compound  symmetry  system  theory  remark  result  measured
ZrHf3Sb2As2  P-3m1  P-3m1 order with 20% unlike pairs  PET-MAD-S 1.6 (machine-learned potential)  -  bulk modulus B0 110 GPa  -
NiCoRuV  Pmmm  -  DFT (PBEsol)  without LO-TO splitting  highest-frequency Γ mode without LO–TO splitting 274 cm^-1  -
AgAuLa2Mg4  Amm2  Amm2 order with 44% unlike pairs  DFT (PBEsol)  -  electronic DOS in a window of about ±0.4 eV centered on the Fermi energy 0.644 states/eV per atom; E_rel (reference: Amm2 ordering, 67% unlike pairs) -1.057 meV atom⁻¹  -
RuLiO3  R3c  -  HSE06 hybrid DFT  -  computed Eg 0.00 eV  -
α-PbO  -  +2% uniaxial strain along [100]  HSE06+BSE  -  refractive index at 589 nm including excitonic effects 2.965  unstrained PbO (litharge, P4/nmm): refractive index 2.61 (average index)
NaCl3  R-3m  -1% uniaxial strain along [1-100]  DFT (PBEsol)  doubtful  hole effective mass (harmonic mean over directions) 2.299 m0  -
WSnSSe3  Pm  -  r2SCAN+rVV10  -  density 6.659 g cm⁻³; mean nearest-neighbour (NN) spacing 2.495 angstrom; unit cell dimension a 5.885 angstrom; unit cell dimension b 3.578 angstrom; c 6.773 angstrom; β angle of the conventional unit cell 91.92 deg  -
CdK4As2  R-3m  -  r2SCAN meta-GGA  -  CBM effective mass 0.26 m0  -
Y2ZnGeN4  I-42m  -  DFT (PBEsol)  -  CBM effective mass 0.23 m0  -
C10H10Br6IN2P  C2/m  -  HSE06+D3  -  smallest first-neighbour distance of bromine 2.340 angstrom; longest center-to-vertex distance in the Br coordination polyhedron 2.345 angstrom  -
ordered SnS0.4Se1.6  C2/m  -  r2SCAN+rVV10  -  E_f -0.46 eV/atom  -
AuV8  I4/mmm  -1% uniaxial strain along [001]  MACE-MPA-0 (machine-learned potential)  -  strain-induced change in total energy 0.713 meV atom⁻¹; axial stress under uniaxial loading (tensile positive) -1.641 GPa  -
MnScO3  P21/c  -  DFT (PBEsol)  not the ground state  magnetic moment per atom 0.80 μ_B/atom  -
IrFe6Nb  P4/mmm  -  r2SCAN meta-GGA  -  E_f -0.06 eV/atom  -
C17H22B10  P-1  at 1.5 GPa  AK13  doubtful  CBM effective mass 6.07 m0  -
AlLi7  P-1  -  HSE06 hybrid DFT  doubtful: it includes the strain energy of another functional's geometry  E_f -0.06 eV/atom  -
Ga5InP3As3  Pmm2  -  r2SCAN meta-GGA  -  E_f -0.46 eV/atom  -
CoAuNa2O4  Pm  at 4 GPa  HSE06 hybrid DFT  -  computed Eg 3.47 eV  -
ScSnCl5  Immm  -  HSE06 hybrid DFT  -  computed Eg 3.22 eV  -
Sn2Co3S2  R-3m  -  DFT-LDA  -  electronic DOS in a window of about ±0.2 eV centered on the Fermi energy 0.532 states/eV per atom; spin polarization near EF 23.97 %; largest local spin magnetic moment μ_spin 0.296 μ_B  ordered moment 0.269 μB (rhombohedral shandite-type kagome, for Co, 2 K, neutron powder diffraction)
AlAu  P213  -  HISS+SOC  -  atomic volume 16.3 Å3/atom  -
PbSrCu2Lu2S6  Amm2  -1.5% uniaxial strain along [100]  HISS  -  computed Eg 2.98 eV  -
ordered PbS0.5Te0.5  R3m  +0.5% biaxial strain in the (0001) plane  DFT (PBEsol)  -  strain-induced change in total energy 0.307 meV atom⁻¹; mean in-plane stress σ∥ (positive = tensile) 0.353 GPa  -
NaLaNb2O6  P4/mmm  -  AM05  -  electronic DOS in a window of about ±0.2 eV centered on the Fermi energy 0.285 states/eV per atom  -